DFT results

## CoB (Pnma), +1.5% biaxial strain in the (100) plane
DFT (r2SCAN) results
length of lattice vector a: 5.040 Å
lattice parameter b: 3.090 Å
unit-cell edge length c: 3.944 Å
mass per unit volume: 7.542 g cm⁻³
mean nearest-neighbour distance: 1.960 Å
min. B–1NN distance: 1.862 Å
experiment: CoB (Pnma): a = 5.25, b = 3.042, c = 3.956 Å (powder X-ray diffraction, on the paper's own axes); unstrained CoB (Pnma): density = 7.25 g/cm³ (single crystal, 291 K, specific gravity)

## Sr2Mn4Si3Ge (No. 38), at 2 GPa
DFT (PBEsol) results
length of lattice vector a: 5.610 Å
lattice parameter b: 5.607 Å
unit-cell edge length c: 10.70 Å
mass per unit volume: 5.444 g cm⁻³
mean nearest-neighbour distance: 2.497 Å
min. Si–1NN distance: 2.331 Å